Computed values

Compound	Space group	System	Theory	Calculated Eg^dir [eV]	expt.
Ca3N2	P-3m1	-	optB86b-vdW	2.132	Ca3N2 (α, anti-bixbyite, Ia-3): band gap = 1.55 eV
orthorhombic GaAl₂N₃ (gallium aluminum nitride)	Immm	under biaxial strain of +1.5% in the (010) plane	evGW0@r2SCAN	4.348	GaAl2N3 (alloy, P63mc): band gap = 4.87 eV (film, optical transmittance and reflectance)
SnSi7	Cm	-	HSE06	1.059	-
zinc-blende MgSe	F-43m	+2.25% biaxial strain in the (111) plane	GLLB-SC	4.640	unstrained MgSe (zinc blende, F-43m): band gap = 4.05 eV (300 K)